{"compound": "monoclinic Pb₃HgSSe₃", "space_group": "Cm, monoclinic", "method": "LDA", "theoretical band gap [eV]": 0.45}
{"compound": "tetragonal Cs₂TeO₂F₄", "space_group": "I4/mmm, tetragonal", "system": "at p = 4 GPa", "method": "B3PW91", "theoretical band gap [eV]": 5.60}
{"compound": "MgSnBi2", "space_group": "I-42d", "system": "at 6 GPa", "method": "revPBE0", "theoretical band gap [eV]": 0.86}
{"compound": "orthorhombic B₇N₃P₃As", "space_group": "Imm2, orthorhombic", "method": "LDA", "theoretical band gap [eV]": 0.42}
{"compound": "tetragonal Li₂MgCdF₆", "space_group": "P4/mmm, tetragonal", "method": "r²SCAN+D3(BJ)", "theoretical band gap [eV]": 2.87}
{"compound": "triclinic C₂₀H₁₀N₄O₂", "space_group": "P1̄, triclinic", "system": "at p = 3 GPa", "method": "SG4", "theoretical band gap [eV]": 1.07}
{"compound": "rhombohedral CaMgPH", "space_group": "R3̄m, rhombohedral", "system": "+1% (0001) biaxial strain", "method": "HSE06", "theoretical band gap [eV]": 2.06}
{"compound": "CuInTe2", "space_group": "I-42d", "system": "+2% biaxial strain in the (001) plane, other dimensions held", "method": "PBEsol", "theoretical band gap [eV]": 0.00, "experiment": "unstrained CuInTe2 (I-42d): band gap 1.0 eV"}
{"compound": "tetragonal MgTl₂Se₄", "space_group": "P4̄2m, tetragonal", "method": "r2SCAN", "theoretical band gap [eV]": 0.60}
{"compound": "monoclinic Ge₇Se₆Te", "space_group": "C2/m, monoclinic", "system": "at p = 6 GPa", "method": "HSE06", "theoretical band gap [eV]": 0.00}
{"compound": "hexagonal SrPdAs", "space_group": "P6̄m2, hexagonal", "system": "cell parameters taken from BaPdAs", "method": "AM05", "theoretical band gap [eV]": 0.00}
{"compound": "trigonal GeP", "space_group": "P3̄m1, trigonal", "system": "cell parameters taken from SiP", "method": "r²SCAN+D3(BJ)", "theoretical band gap [eV]": 0.00, "experiment": "unstrained GeP (C2/m): band gap 0.9 eV"}
{"compound": "monoclinic Rb₄CuAgP₂", "space_group": "C2/m, monoclinic", "system": "C2/m configuration, 33% heteroatomic pairs", "method": "revPBE0", "theoretical band gap [eV]": 2.55}
{"compound": "NbSe2", "space_group": "P63mc", "method": "HSEsol", "theoretical band gap [eV]": 0.00, "experiment": "NbSe2 (trigonal prismatic polymorph): band gap 0 eV (a metal, no gap)"}
{"compound": "monoclinic SnBi₄S₇", "space_group": "Cm, monoclinic", "system": "under uniaxial strain of -4.5% in the [100] direction, other dimensions fixed", "method": "B3PW91", "theoretical band gap [eV]": 1.17}
{"compound": "Mg2Zn2SeTe3", "space_group": "P3m1", "method": "PBE0", "theoretical band gap [eV]": 3.05}